Simulation summary

According to vdW-DF3-opt1, AuSr$_{2}$As [R3m] has a lowest optical phonon at the zone centre (negative if imaginary) of 58.16 cm⁻¹.
According to TASK, GdKTe$_{2}$ [R$\bar{3}$m] (uniaxial strain ∥ [0001]: +0.8%) has a net moment of 1.75 μB per atom.
According to SCAN, BeNaAs [P$\bar{6}$m2] has a hole mass (harmonic mean over directions) of 0.537 m_e and an energy relative to the P63/mmc structure of 22.62 meV/atom.
According to PET-OMAD-S+D3(BJ) (machine-learned potential), TiAg$_{4}$Te$_{4}$ [I$\bar{4}$2m] has a bulk modulus of 55 GPa.
At the r²SCAN level, Zn$_{2}$PtCa [P4/mmm] shows a lowest optical phonon at the zone centre (negative if imaginary) of -46.76 cm⁻¹.
At the HSE level, hexagonal WO3 [P6/mmm] shows a volume of 14.8 Å³ per atom. Measurements on it find a volume of 14.99 Å³/atom (diffraction).
At the GGA-PBEsol level, Mn5Pt [Cmmm] (remark: doubtful) shows a density of states within about 0.2 eV of the Fermi level of 0.908 states/eV per atom, a spin polarisation near the Fermi level of 11.53 %, a shear modulus (Hill average) of 133.6 GPa, a Young's modulus (Hill average) of 322.7 GPa, a largest spin moment on one atom of 2.204 μB and a Poisson's ratio (Hill average) of 0.208.
At the GGA-PBEsol level, Ru$_{2}$Ni [P$\bar{3}$m1] shows an energy of formation of 0.15 eV per atom.
At the r²SCAN level, BeHg$_{4}$Se$_{2}$Te$_{3}$ [Imm2] shows an energy of formation of -0.25 eV per atom.
According to HISS, VCdInBr$_{6}$ [P312] has a volume of 29.0 Å³ per atom.
According to EAM (force field), Mo$_{4}$W$_{3}$Ta [Pmmm] (+0.75% equibiaxial strain in (100)) (remark: without LO-TO splitting) has a top optical phonon of 257 cm⁻¹.
According to r²SCAN, Fe$_{5}$Ge [P$\bar{3}$m1] has a volume of 12.0 Å³ per atom.